Simulation summary

SbNb2AsO10 in Pm by PET-OMAD-S (machine-learned potential) (remark: without LO-TO splitting) → top zone-centre optical mode 946 cm-1
Pd in Fm-3m by EAM (force field) → modulus of rigidity (Hill average) 49.38 GPa, E_Hill 136.6 GPa, single-crystal elastic constant C11 232.8 GPa, single-crystal elastic constant C12 175.7 GPa, single-crystal elastic constant C44 71.29 GPa, Poisson's ratio from the Hill-averaged bulk and shear moduli 0.383 [experiment: shear modulus 44.1 GPa (polycrystal, 293 K), Young's modulus 115 GPa, C11 222.13 GPa (single crystal, 293 K, ultrasonic), C12 176 GPa (single crystal, 300 K), C44 71.73 GPa (fcc, single crystal, 300 K, adiabatic), Poisson's ratio 0.39 (296 K, annealed)]
ordered Hf₀.₅Zr₀.₅O₂ in P2₁/m, No. 11 by vdW-DF-cx → atomic volume 11.1 Å³ per atom
GaInPSb in P3m1, No. 156, under biaxial strain of -1.2% in the (0001) plane by MACE-MPA-0+D3(BJ) (machine-learned potential) (remark: without LO-TO splitting) → top zone-centre optical mode 338 cm-1
Ba₂H₃NO₆ in P6̄2m, No. 189, constrained to the Sr₂H₃NO₆ lattice by GW (G0W0@PBE) → theoretical band gap 5.15 eV
Co₂La₂I in P6̄m2, No. 187 by PBE → lowest zone-center optical phonon frequency (negative if imaginary) 47.80 cm-1
1T-PtTe₂, under biaxial strain of -2% in the (101̄0) plane by PBE+D3(BJ) (remark: without LO-TO splitting) → top zone-centre optical mode 176 cm-1
CoNi2Cu in R3m, +1.2% uniaxial strain along [11-20] by PBE → density of electronic states g(E) within roughly 0.2 eV on either side of the Fermi level 1.103 states/eV per atom, ⟨v_F⟩ 2.806 10⁵ m/s, spin polarization near the Fermi level -66.86 %, largest atomic spin magnetic moment 1.671 Bohr magnetons, strain-induced change in total energy 1.184 meV/atom, applied uniaxial stress (σ > 0 for tension) 2.670 GPa
Ga5PAs3Sb in Cm by PET-MAD-S 1.6 (machine-learned potential) (remark: without LO-TO splitting) → top zone-centre optical mode 336 cm-1
Mg5Zn3O8 in R3m by SevenNet-0 (machine-learned potential) → atomic volume 9.9 Å³ per atom
Sn₃In₃Au₂Ni₂ in P3m1, No. 156 by rSCAN → theoretical band gap 0.00 eV
TiWO₄ in Cmmm, No. 65 by PBEsol → atomic volume 10.8 Å³ per atom